| Formula | Symmetry | Case | Functional | Remark | Result | expt. |
|---|---|---|---|---|---|---|
| Bi1 Ge1 Sb1 Te4 | - | isolated sheet, in-plane εxx = εyy = +1% | WC | - | calculated minimum direct band gap 0.535 eV | - |
| monoclinic ordered Sn$_{0.2}$Ge$_{0.8}$Te | Cm | +2.4% biaxial strain in the (001) plane | AM05 | doubtful: the k-points may have missed a band edge, or a crossing of bands | m$_h$* (harmonic average over directions) 0.135 mₑ | - |
| rock-salt lead(II) selenide | Fm$\bar{3}$m | +3% uniaxial strain along [110] | r²SCAN+rVV10 | without LO-TO splitting | ω$_{max}$(Γ) 46 cm⁻¹ | unstrained PbSe (NaCl type, Fm-3m): zone-centre TO phonon = 44 cm⁻¹ (77 K) |
| Al4 Fe1 Hg1 Se8 | No. 216 | (001) in-plane biaxial strain of +2.25% | PBEsol | - | mean atomic volume 22.1 Å³ per atom | - |
| orthorhombic titanium orthosilicate (TiSiO$_4$) | Imm2 | - | TPSS | doubtful | m$_h$* (harmonic average over directions) 1.804 mₑ | - |
| WTiS4 | Imma | at 10 GPa | r²SCAN+SOC | doubtful: the average over energy may be far from the value at the Fermi level itself, and can even change the other way | density of states within about 0.4 eV of the Fermi energy 0.430 states/eV per atom | - |
| In3P2As | Imm2 | - | LDA | - | S-wave velocity of the polycrystalline material 2.490 km/s; θ$_D$^el 280.1 K | - |
| orthorhombic In$_3$AlP$_3$Bi | Amm2 | - | PET-OMat-S (machine-learned potential) | doubtful: it relaxed to a cell whose proportions differ from the given one's by over 8% | lowest optical-branch frequency at the BZ center (negative for an imaginary mode) -87.40 cm⁻¹ | - |
| orthorhombic Ba$_2$TiPbO$_6$ | Amm2 | - | SevenNet-l3i5 (machine-learned potential) | without LO-TO splitting | ω$_{max}$(Γ) 658 cm⁻¹ | - |
| NaNiSiO4 | P212121 | - | PBE+U | - | unit cell dimension a 7.226 angstrom; lattice parameter b 7.340 angstrom; lattice parameter c 7.519 angstrom | - |
| monoclinic Zr$_4$Si$_5$P$_3$ | Pm | on the lattice of Zr4As5P3 | LDA | - | density of states within about 0.4 eV of the Fermi energy 0.436 states/eV per atom | - |
| monoclinic Ag$_4$CoO$_3$ | Cc | - | PBE+U | - | magnetic moment 0.37 μ_B/atom | - |
| monoclinic SrMn$_2$O$_4$ | C2/c | - | MACE-MPA-0 (machine-learned potential) | - | mean atomic volume 13.4 Å³ per atom | - |
| CsBeCrF6 | P21/m | - | PBE+U | - | calculated band gap on the k-point mesh, which may exceed the true gap (0 if below 0.1 eV) 3.28 eV | - |
| orthorhombic dipotassium triselenide (K$_2$Se$_3$) | Cmc2$_1$ | -3% biaxial strain in the (010) plane | r2SCAN | - | mean atomic volume 29.9 Å³ per atom | unstrained K2Se3 (Cmc21): volume = 30.89 Å³/atom (diffraction) |
| cubic La$_3$YSc$_4$O$_{12}$ | Im$\bar{3}$m | - | LDA | doubtful: it includes the strain energy of another functional's geometry | formation energy per atom -3.68 eV atom⁻¹ | - |